DFT results

- rock-salt CTi in Fm-3m: HSE06+D3 volume 9.6 Å³/atom; vs measured: volume 10.13 Å³/atom (diffraction)
- Cs2Ag2TiS4 in P42/mcm, on the r2SCAN+rVV10 structure: G0W0 from r2SCAN calculated least direct gap 3.30 eV
- hcp Mg in P63/mmc: optB88-vdW isotropic shear modulus 16.7 GPa, isotropic Young's modulus 43.2 GPa, isotropic Poisson's ratio 0.293, elastic constant C11 59.1 GPa, elastic constant C12 26.2 GPa, elastic constant C13 21.5 GPa; vs measured: shear modulus 17.4 GPa (hcp), Young's modulus 44.1 GPa (hcp), Poisson's ratio 0.291 (293 K, isotropic aggregate), C11 59.4 GPa (hcp, single crystal, 300 K, adiabatic), C12 26.2 GPa (experimental value quoted from the AIP Handbook), C13 21.7 GPa (hexagonal, single crystal, 293 K, ultrasonic)
- FeKO2 in Pbca: DFT-HSE06 lattice constant a 5.625 Å, lattice constant b 11.278 Å, lattice constant c 15.921 Å; vs measured: a = 5.577, b = 11.227, c = 15.89 Å (diffraction, on the paper's own axes)
- InPS4 in I-4, with r2SCAN cell and atomic positions: DD-RSH-CAM with spin-orbit coupling calculated least direct gap 4.36 eV; vs measured: band gap 3.44 eV
- B3 BeSe: DFT (LDA) energy of formation -0.82 eV/atom
- auricupride (AuCu3): r2SCAN+rVV10, corrected for spin-orbit coupling energy of formation -0.05 eV/atom; vs measured: formation enthalpy -26.8 kJ/mol (L12)
- Ba3ThSe7 in Imm2, on the r2SCAN+rVV10 structure: PBE0 calculated least direct gap 2.47 eV
- Cs2ZnGe3Te8 in P212121: r2SCAN+D3 volume 36.4 Å³/atom; vs measured: volume 35.86 Å³/atom (293 K, diffraction)
- B3Ca4LaO10 in Cm: revPBE+D3 energy of formation -2.98 eV/atom
- Cu3PS4 in Pmn21: PBE0 volume 17.6 Å³/atom; vs measured: volume 17.52 Å³/atom (diffraction)
- FeGeH6O6 in P1: MS2 isotropic shear modulus 74.2 GPa, isotropic Young's modulus 180 GPa, isotropic Poisson's ratio 0.215
- alpha-Li2O: BLYP calculated band gap 5.29 eV; vs measured: band gap 8.0 eV
- hexagonal Mn5Si3 in P63/mcm: BEEF-vdW net moment 1.52 μB/atom
- NaLiHSiB3O8 in P21/c: vdW-DF3-opt2 isotropic shear modulus 36.8 GPa, isotropic Young's modulus 91.3 GPa, isotropic Poisson's ratio 0.242, elastic constant C11 124 GPa, elastic constant C12 31.0 GPa, elastic constant C13 14.6 GPa
- AsCu4KS4 in P21: optB88-vdW volume 19.7 Å³/atom; vs measured: volume 19.65 Å³/atom (293 K, diffraction)
- BeF4Li2 in R-3: optB88-vdW calculated least direct gap 7.68 eV
- delafossite CuLaO2 in R-3m: r2SCAN+D3 calculated least direct gap 2.74 eV
- β-pyrochlore O6Os2Rb: BLYP volume 15.2 Å³/atom; vs measured: volume 14.34 Å³/atom (2 K, diffraction)
- Br9Cs3Sb2 in P-3m1, using the r2SCAN-rVV10 relaxed structure: DD-RSH-CAM with spin-orbit coupling calculated least direct gap 3.01 eV; vs measured: optical gap 2.3 eV (powder)
- N3PZn2 in Cmc21, with r2SCAN cell and atomic positions: TASK calculated band gap 3.83 eV; vs measured: band gap 3.8 eV (powder, 295 K, diffuse reflectance)
- B6O in R-3m: rVV10 volume 7.4 Å³/atom; vs measured: volume 7.37 Å³/atom (diffraction)
- rhombohedral Bi2Se3 in R-3m: r2SCAN+rVV10, corrected for spin-orbit coupling calculated band gap 0.00 eV; vs measured: band gap 0.28 eV (tetradymite type)
- tetragonal ClLaO: vdW-DF-cx energy of formation -3.35 eV/atom; vs measured: formation enthalpy -1005 kJ/mol (powder, 298 K, LaCl3 hydrolysis equilibrium with La solution calorimetry)
- triclinic CuWO4 in P-1: r2SCAN+D3, Reuss's bound, as under hydrostatic pressure bulk modulus 100 GPa; vs measured: bulk modulus 139 GPa (triclinic cuproscheelite, high-pressure powder x-ray diffraction)
- Ba2V2Te2O11 in P21/m, on the r2SCAN structure: LAK calculated band gap 3.62 eV
- rock-salt CsF in Fm-3m: revPBE elastic constant C33 26.2 GPa, elastic constant C44 8.1 GPa, elastic constant C66 8.1 GPa; vs measured: C44 7.03 GPa (NaCl structure)
- AlO3Pr in R-3c: DFT-PBEsol electronic permittivity 4.68
- scheelite-type BaMoO4 in I41/a: revPBE+D3 (remark: the highest of several in any direction) LO phonon at Γ 886 cm⁻¹
- orthorhombic FeSi2: B3LYP calculated least direct gap 1.82 eV; vs measured: smallest direct gap 0.85 eV (beta, optical)
- gamma-AgI: RPBE (remark: of the electrons alone, at long wavelengths) refractive index 2.16, birefringence 0.000; vs measured: refractive index 2.22 (sphalerite, at 589 nm); AgI (iodyrite, P63mc): size of the birefringence 0.01 (single crystal, at 589 nm)
- cubic BaO3Zr: DFT (LDA) isotropic shear modulus 104 GPa, isotropic Young's modulus 260 GPa, isotropic Poisson's ratio 0.253, elastic constant C11 351 GPa, elastic constant C12 87.5 GPa, elastic constant C13 87.5 GPa; vs measured: shear modulus 103 GPa (cubic perovskite), Young's modulus 240.5 GPa (polycrystal, 96% dense, 298 K), Poisson's ratio 0.31